orthorhombic Ce1 Cs2 O3 (space group Cmc2$_1$) by r2SCAN+rVV10 → cell volume per atom 23.4 Å3/atom
trigonal Pb2 Po1 S1 (space group P$\bar{3}$m1) by DFT (r2SCAN) → cell volume per atom 32.0 Å3/atom
tetragonal Ag2 Ni1 Zr1 (space group P4/nmm) by DFT (r2SCAN) → cell volume per atom 16.6 Å3/atom
monoclinic Hf1 N4 Si2 (space group P2$_1$/c) by r2SCAN+rVV10 → cell volume per atom 11.0 Å3/atom
orthorhombic Co1 Ga1 Nb1 O6 (space group P2$_1$2$_1$2$_1$) by r2SCAN+U → cell volume per atom 11.6 Å3/atom
rhombohedral Mn5 Nb2 Ti3 (space group R$\bar{3}$m) by DFT (r2SCAN) → cell volume per atom 13.7 Å3/atom
tetragonal Ba3 O15 Os5 (space group P4/mbm) by DFT (r2SCAN) → cell volume per atom 13.0 Å3/atom
triclinic C42 Li1 S8 Tl1 V4 (space group P1) by DFT (r2SCAN) → cell volume per atom 12.7 Å3/atom
HgThMoSe6 (space group Pc) by r2SCAN+rVV10 → cell volume per atom 25.2 Å3/atom
tetragonal gallium antimonate (space group I4$_1$md) by r2SCAN+rVV10 → cell volume per atom 10.7 Å3/atom
PdPb2Se (space group R-3m) by r2SCAN+rVV10 → cell volume per atom 24.6 Å3/atom
monoclinic La1 Nb1 O6 Pt1 (space group P2$_1$/c) by DFT (r2SCAN) → cell volume per atom 12.9 Å3/atom
orthorhombic In1 Ni3 P5 (space group Pmn2$_1$) by r2SCAN+rVV10 → cell volume per atom 14.8 Å3/atom
tetragonal Co1 Mn1 O4 (space group I4$_1$md) by DFT (r2SCAN) → cell volume per atom 8.8 Å3/atom
monoclinic Hf1 La2 O4 (space group Cm) by DFT (r2SCAN) → cell volume per atom 17.4 Å3/atom
Mg3ScAlN4 (space group Pnnm) by DFT (r2SCAN) → cell volume per atom 12.0 Å3/atom
orthorhombic Bi1 Fe1 O6 Sr2 (space group Cmc2$_1$) by r2SCAN+U → cell volume per atom 16.3 Å3/atom
tetragonal trizinc diantimonide (space group P4$_2$/nmc), spin-restricted by r2SCAN+rVV10 → cell volume per atom 24.2 Å3/atom
orthorhombic C1 In8 (space group Pma2) by DFT (r2SCAN) → cell volume per atom 24.7 Å3/atom
RhZn (space group Pm-3m) by DFT (r2SCAN) → cell volume per atom 13.3 Å3/atom
tetragonal Ag1 K1 Mn1 Te2 (space group P4/nmm) by r2SCAN+rVV10 → cell volume per atom 29.6 Å3/atom
B1 tantalum monocarbide by DFT (r2SCAN) → cell volume per atom 11.1 Å3/atom [experimental value: volume 11.04 Å³/atom (diffraction)]
orthorhombic Fe2 O5 Sr1 (space group Pmc2$_1$) by r2SCAN+U → cell volume per atom 14.3 Å3/atom
Cu3InAlBi3 (space group P21/c) by r2SCAN+rVV10 → cell volume per atom 22.1 Å3/atom
triclinic B1 F24 Fe7 (space group P1) by r2SCAN+U → cell volume per atom 13.3 Å3/atom
monoclinic B2 Rh1 Sc3 (space group Cm) by DFT (r2SCAN) → cell volume per atom 14.8 Å3/atom
Ba2CuInS4 (space group P-4m2) by DFT (r2SCAN) → cell volume per atom 30.4 Å3/atom
cubic Co6 Ge1 Ni1 (space group Fm$\bar{3}$m) by DFT (r2SCAN) → cell volume per atom 11.1 Å3/atom
hieratite (potassium silicofluoride) by DFT (r2SCAN) → cell volume per atom 14.4 Å3/atom [experimental value: volume 14.47 Å³/atom (diffraction)]
triclinic Nb1 Ni1 O5 Y1 (space group P$\bar{1}$) by r2SCAN+U → cell volume per atom 11.9 Å3/atom
rhombohedral Ba4 Hf1 Ir2 O12 (space group R$\bar{3}$m) by DFT (r2SCAN) → cell volume per atom 14.1 Å3/atom
rhombohedral Be1 Pt1 Se3 (space group R3m) by r2SCAN+rVV10 → cell volume per atom 19.5 Å3/atom